First-principles data

* ferroelectric lithium niobate: PET-OMAD-S (machine-learned potential) elastic constant C44 60.22 GPa, Poisson's ratio (Hill average) 0.244, longitudinal speed of sound in a polycrystal 6.572 km/s, transverse speed of sound in a polycrystal 3.823 km/s, elastic Debye temperature 576.3 K [experiment: C44 = 59.5 GPa (trigonal ferroelectric, point group 3m, single crystal, 298 K, impedance spectroscopy resonance), Poisson's ratio = 0.25, longitudinal speed of sound = 6.6 km/s (single crystal), transverse speed of sound = 3.777 km/s (trigonal, single crystal, 293 K, Hill average of single-crystal constants, adiabatic, resonance), Debye temperature = 503 K (diffraction, niobium-rich crystal, X-ray Debye-Waller factor)]